{"formula": "B2 ScCu", "sg": "Pm-3m", "xc": "PET-OMAD-S (machine-learned potential)", "aggregate compressional wave velocity VP [km s⁻¹]": 5.152, "polycrystalline transverse sound velocity [km s⁻¹]": 2.733, "elastic Debye temperature θD [K]": 357.0}
{"formula": "face-centered cubic Pt", "case": "at 5 GPa", "expt.": "Pt (Fm-3m) at ambient pressure: volume = 15.08 Å³/atom (diffraction)", "xc": "GGA-PBEsol", "volume per atom [Å3/atom]": 14.8}
{"formula": "ordered Zn0.5Cd0.5Se", "sg": "Cm", "xc": "GGA-PBEsol", "volume per atom [Å3/atom]": 25.2}
{"formula": "ordered Hf0.5Zr0.5N", "sg": "P-6m2", "xc": "GGA-PBEsol", "minimum optical phonon frequency ω_min at the Γ point (imaginary modes negative) [1/cm]": 157.7, "phonon-induced electrical resistivity parallel to the basal plane at 300 K [micro-ohm cm]": 27.64, "phonon-limited resistivity along the c axis at 300 K [micro-ohm cm]": 7.692, "electron-phonon mass enhancement parameter λ": 0.346, "mean free path of electrons at 300 K [nm]": 9.744}
{"formula": "WC-type NbN", "sg": "P-6m2", "expt.": "volume = 10.44 Å³/atom (diffraction)", "xc": "revPBE", "volume per atom [Å3/atom]": 11.0}
{"formula": "rocksalt HfN", "case": "at 10 GPa", "expt.": "HfN (Fm-3m) at ambient pressure: volume = 11.53 Å³/atom (diffraction)", "xc": "GGA-PBEsol", "volume per atom [Å3/atom]": 11.0}
{"formula": "cubic TiC", "xc": "GGA-PBE", "average DOS within approximately ±0.4 eV of the Fermi level [states/eV per atom]": 0.160}
{"formula": "KLiSe", "sg": "P4/nmm", "case": "+0.75% biaxial strain in the (110) plane", "xc": "GGA-PBEsol", "minimum optical phonon frequency ω_min at the Γ point (imaginary modes negative) [1/cm]": 90.38, "average lattice thermal conductivity at 300 K [W/(m·K)]": 3.403, "300 K lattice thermal conductivity (LTC) transverse to the c axis [W/(m·K)]": 4.125, "κL,c(300 K) [W/(m·K)]": 1.959, "lattice thermal conductivity (κxx + κyy + κzz)/3 at 300 K with one isotope per element [W/(m·K)]": 3.588}
{"formula": "B2 MgAg", "sg": "Pm-3m", "xc": "PBE+SOC", "average DOS within approximately ±0.2 eV of the Fermi level [states/eV per atom]": 0.277, "mean magnitude of the group velocity on the Fermi surface [10⁵ m/s]": 12.67}
{"formula": "BaMg2As2", "sg": "C2/m", "xc": "GGA-PBEsol", "volume per atom [Å3/atom]": 26.4}
{"formula": "ZnCd3S4", "sg": "P-43m", "xc": "GGA-PBEsol", "bulk modulus [GPa]": 66}
{"formula": "KI", "sg": "Pm-3m", "expt.": "KI (rock salt, Fm-3m): electron mass = 0.54 m_e (polaron mass)", "xc": "GGA-PBEsol", "me* [m_e]": 0.28}
{"formula": "ordered Ga0.5Al0.5N", "sg": "R-3m", "xc": "PET-OMAD-S (machine-learned potential)", "volume per atom [Å3/atom]": 8.9}
{"formula": "Mg4PbSi", "sg": "P4/mmm", "xc": "PET-OMAD-S (machine-learned potential)", "bulk modulus [GPa]": 45}
{"formula": "In2GaAlAs4", "sg": "P-42m", "xc": "LDA", "volume per atom [Å3/atom]": 24.7}
{"formula": "diamond (C)", "case": "+2% biaxial strain in the (001) plane, other dimensions held", "expt.": "unstrained C (Fd-3m): electronic permittivity = 5.7; unstrained C (diamond, Fd-3m): refractive index = 2.42 (average index); unstrained C (graphite, P63/mmc): size of the birefringence = 0.5 (single crystal)", "xc": "GGA-PBEsol", "minimum optical phonon frequency ω_min at the Γ point (imaginary modes negative) [1/cm]": 1250, "average high-frequency dielectric constant": 5.941, "directionally averaged long-wavelength refractive index": 2.438, "refractive index difference ne − no": -0.046}
{"formula": "BeHgS2", "sg": "P-4m2", "xc": "GGA-PBEsol", "hole effective mass mh* harmonically averaged over directions [m_e]": 0.303, "Hill-averaged shear modulus GH [GPa]": 31.31, "modulus of elasticity (Hill average) [GPa]": 82.60, "stiffness matrix element C11 [GPa]": 118.5, "stiffness matrix element C12 [GPa]": 38.31}
{"formula": "HfTi2C3", "sg": "P-3m1", "xc": "r²SCAN", "remark": "without LO-TO splitting", "maximum zone-center phonon frequency (no LO-TO splitting) [1/cm]": 700}
{"formula": "InBN2", "sg": "P-4m2", "case": "-2% biaxial strain in the (001) plane", "xc": "GGA-PBEsol", "remark": "without LO-TO splitting", "maximum zone-center phonon frequency (no LO-TO splitting) [1/cm]": 906}
{"formula": "Ti2AlC MAX phase", "sg": "P63/mmc", "expt.": "resistivity = 36 μΩ cm (211 MAX phase, 300 K)", "xc": "GGA-PBEsol", "phonon-induced electrical resistivity parallel to the basal plane at 300 K [micro-ohm cm]": 8.476, "phonon-limited resistivity along the c axis at 300 K [micro-ohm cm]": 33.43, "electron-phonon mass enhancement parameter λ": 0.153, "mean free path of electrons at 300 K [nm]": 15.83}
{"formula": "ordered AlAs0.5Sb0.5", "sg": "P-4m2", "case": "-1% biaxial strain in the (001) plane", "xc": "GGA-PBEsol", "calculated minimum direct band gap [eV]": 0.643}
{"formula": "NaCl-type ZnTe", "xc": "r²SCAN", "average DOS within approximately ±0.4 eV of the Fermi level [states/eV per atom]": 0.427, "ΔE relative to the WZ phase [meV atom⁻¹]": 341.0}
{"formula": "WMoGeSi", "sg": "P3m1", "xc": "GGA-PBEsol", "formation energy [eV/atom]": -0.12}
{"formula": "ScAuGa", "sg": "P63mc", "xc": "GGA-PBEsol", "average DOS within approximately ±0.2 eV of the Fermi level [states/eV per atom]": 0.558, "Hill-averaged shear modulus GH [GPa]": 47.78, "modulus of elasticity (Hill average) [GPa]": 124.7, "stiffness matrix element C11 [GPa]": 221.6, "stiffness matrix element C12 [GPa]": 111.2, "stiffness matrix element C13 [GPa]": 72.70}